formula, symmetry, case, method, remark, ionization potential (IP) [eV], experiment
Cd₂SSe, R3m, "(11-20) surface plane, 6.4 Å thick layer", HSE06@PBE, -, 6.4, -
ZrHfP₂I₂, -, two-dimensional crystal, HSE06@PBE, "doubtful: the step to a band edge, which was taken from another method's bands, may not hold here", 5.9, -
Al₂NP, P3m1, "(11-20) surface plane, 3.5 Å thick layer", HSE06 hybrid DFT, -, 6.4, -
magnesium zinc oxide MgZnO₂, -, "(010)-oriented film, t_film ≈ 11 Å, surface ∥ parent {10-10}_hex", MS2, -, 5.2, -
barium silver titanium selenide BaAg₂TiSe₄, I222, "(001) surface plane, 12.6 Å thick layer", DFT-LDA, -, 5.2, -
GaAlO3, R3c, "(11-20) surface, 7.4 Å film", PBE+D3, -, 7.0, -
GeSi2C2Sn, P3m1, "(11-20) surface, 7.0 Å film", DFT (PBEsol), -, 4.4, -
CdSrSbF, P4/nmm, "(100) surface plane, 6.6 Å thick layer", RPBE, -, 2.8, -
BiSbTe3, R3m, "sheet, 3 layers", PBE+D3(BJ), doubtful, 4.7, -
wurtzite SiGe, -, "(11-20) surface plane, 9.9 Å film with H-terminated surfaces", DFT (PBE), -, 4.6, -
gallium telluride GaTe, -, "neutral Ga vacancy defect in a sheet, +2.4% in-plane biaxial strain, 36-atom supercell", HSE06 hybrid DFT, doubtful, 5.5, -
Hg₃SSeTe, P3m1, "(11-20) surface plane, 8.9 Å thick layer", DFT (PBEsol), -, 5.2, -
CdPbSeTe, R3m, "(11-20) surface plane, 4.4 Å thick layer", DFT (PBE), -, 5.2, -
AlH3, Pnnm, "(010) surface, 11.0 Å film", PBEsol+D3(BJ), -, 6.1, -
mercury selenide HgSe, -, "(110)-oriented film, film thickness ~9 Å", DFT (PBEsol), -, 5.3, -
ZrSSe, P3m1, "two-dimensional crystal, 2-layer", HSE06@PBE, doubtful, 6.2, -
tungsten molybdenum selenide WMoSe₄, Pmma, "two-dimensional crystal, 1-layer", HSE06@PBE, -, 5.3, -
Cs2BrCl, R-3m, "(11-20) surface, 7.5 Å film", DFT (PBEsol), -, 5.2, -
Ge₅Si, Imm2, "(100) surface plane, 4.0 Å film with H-terminated surfaces", PBE0@PBE, -, 5.8, -
Sn₄GeSeTe₄, R3m, "(11-20) surface plane, 8.7 Å thick layer", r2SCAN meta-GGA, -, 4.8, -
GaAlN2, P3m1, "(11-20) surface, 9.5 Å film", DFT (PBEsol), -, 5.9, -
tungsten sulfide WS₂, P6₃/mmc, "two-dimensional crystal, 1-layer", r2SCAN meta-GGA, -, 5.9, "WS2 (R3m): ionisation energy 5.74 eV (film, 1 layer)"
zinc tin oxide ZnSnO₃, -, "(001)-oriented film, roughly 12 Å in thickness, outermost O sites occupied by S", DFT (PBEsol), -, 6.0, -
Cs2PdI6, I4/mmm, "(100) surface, 13.8 Å film", HSE06@PBE, -, 6.6, -
In2GaP2Sb, P3m1, "(11-20) surface, 8.5 Å film", WC, -, 4.9, -
gallium aluminum antimonide GaAlSb₂, Cm, "(010) surface plane, 8.8 Å thick layer", HSE06@PBE, -, 5.0, -
BiSbSe₃, R3m, "two-dimensional crystal, 3-layer", rev-vdW-DF2, doubtful, 5.6, -
2H-WSSe, P6₃mc, "two-dimensional crystal, 3-layer", PBE+D3(BJ), doubtful, 5.7, -
Ga₂TeSe, P-3m1, "two-dimensional crystal, 2-layer", vdW-DF-cx, -, 5.0, -
w-BN, P63mc, "(11-20) surface, 8.9 Å film", DFT (PBEsol), -, 6.7, -
indium aluminum oxide InAlO₃, R3m, "(11-20) surface plane, 6.5 Å thick layer", HSE06@PBE, -, 7.7, -
LaBiO2I2, P4mm, "sheet, 3 layers", r²SCAN+rVV10, doubtful, 6.8, -